At the HSE06 with spin-orbit coupling level, M'-yttrium orthotantalate (geometry: r2SCAN) shows a calculated band gap of 5.7 eV. In the lab, it shows an optical gap of 5.1 eV (at an unstated temperature, from absorption and luminescence, on a powder).
At the BLYP level, Na2Ga2GeS6 [Fdd2] shows a formation energy per atom of -0.9 eV per atom.
At the HSE06 level, Sr2CuO2Br2 [I4/mmm] shows a calculated band gap of 2.7 eV.
At the r2SCANh level, PrFe4P12 [Im-3] (remark: 4f moments left out) shows a total magnetic moment per atom of 0.0 Bohr magnetons per atom.
At the BEEF-vdW level, Er2CdS4 [Fd-3m] shows a cell length a of 11.259 Å. When Er2CdS4 (Fd-3m) is measured, a = 11.135 Å (spinel).
According to rev-vdW-DF2, L12 trinickel silicide has a mean atomic volume of 11 A^3/atom.
At the HSEsol level, cubic vanadium(II) oxide (remark: in its own antiferromagnetic order) shows a total magnetic moment per atom of 0.0 Bohr magnetons per atom.
At the rev-vdW-DF2 level, gamma-Ge3N4 [Fd-3m] shows a mean atomic volume of 10 A^3/atom.